Cs2ScAgCl6 (space group I4/mmm) | hybrid DFT (HSE06) | computed band gap: 4.9 eV
WMoS2Se2 (space group Cm), -0.8% uniaxial strain along [010] | PBE+D3(BJ) | lowest Γ-point phonon frequency excluding acoustic modes (imaginary reported as negative): 115.4 1/cm | ⟨ε∞⟩: 13.10 | orientationally averaged refractive index in the long-wavelength limit: 3.619
cubic TiSiO4 (space group F-43m), (001) plane strained biaxially by +1.5% | DFT (PBE) | computed band gap: 3.9 eV
orthorhombic IrPtO4 (space group Pmmm), -1.5% (001) biaxial strain, out-of-plane dimension fixed | DFT (PBE) | average distance from each atom to its closest neighbor: 1.972 Å | shortest Pt nearest-neighbour distance: 1.968 Å | longest Pt bond length in the first coordination shell: 2.010 Å
β-GaAlO3 (space group C2/m), -3% [010] uniaxial strain | PBE0@PBE | computed band gap: 5.7 eV [observed: GaAlO3 (alloy, R-3c): band gap 6.45 eV (film, XPS energy-loss onset)]
PbHfO2F2 (space group R3m) | SevenNet-l3i5 (machine-learned potential) | shear modulus (VRH average): 38.68 GPa | Hill-averaged Young's modulus: 102.6 GPa | elastic constant C11: 150.2 GPa | elastic constant C12: 88.14 GPa | elastic constant C13: 65.67 GPa | elastic constant C33: 146.7 GPa
trigonal LiLuMn3O8 (space group P3m1) | DFT (r2SCAN) | net magnetic moment μ: 0.7 μB per atom
CaMgO2 (space group Fd-3m) | DFT (PBE) | calculated density: 3.384 g/cm3 | average distance from each atom to its closest neighbor: 2.244 Å | a: 9.112 Å
Zr3Sn3N8 (space group R-3m) | PET-OMat-S (machine-learned potential) | bulk modulus: 172 GPa
cubic Li2AgSn (space group F-43m), at p = 5 GPa | PBEsol+D3(BJ) | computed band gap: 0.0 eV
cubic BaSrZrNbO6 (space group F-43m) | SevenNet-l3i5 (machine-learned potential) | volume per atom: 15 Å³/atom
monoclinic CoNi3SiV3 (space group Pm) | DFT (PBEsol) | enthalpy of formation: -0.3 eV/atom
AgPtAu2 (space group P-6m2) | EAM (force field) | shear modulus (VRH average): 33.35 GPa | Hill-averaged Young's modulus: 93.12 GPa | elastic constant C11: 206.7 GPa | elastic constant C12: 139.8 GPa | elastic constant C13: 108.7 GPa | elastic constant C33: 219.0 GPa
trigonal CoIr2Si6 (space group P-3m1) | DFT (PBE) | electronic density of states near the Fermi level (within about 0.2 eV): 0.328 states/eV per atom
HfGeSi2O8 (space group I-4m2), on the lattice of HfZrSi2O8 | WC | computed Eg^dir: 0.852 eV
orthorhombic CoCu3 (space group Cmme) | PET-OMat-S (machine-learned potential) | volume per atom: 12 Å³/atom